Simulation summary

We ran BLYP on hcp yttrium (#194) and found that its a-axis length is 3.691 angstrom and its c-axis length is 5.717 angstrom. In the lab, it shows a = 3.645, c = 5.731 Å (α, hcp, 298 K).
When kesterite CZGeSe is calculated with r²SCAN, the theoretical band-gap energy is 0.29 eV. Experiment gives it a band gap of 1.38 eV (powder, diffuse reflectance).
When orthorhombic BaLa₂In₂Se₇ (#55) is calculated with vdW-DF-cx, the a-axis length is 12.036 angstrom, the lattice parameter b is 12.822 angstrom and the c-axis length is 4.190 angstrom.
When zinc-blende ZnSe (F-43m) is calculated with vdW-DF-cx, the theoretical direct gap Eg^dir is 1.20 eV. In the lab, ZnSe (F-43m) shows a band gap of 2.67 eV (300 K, direct).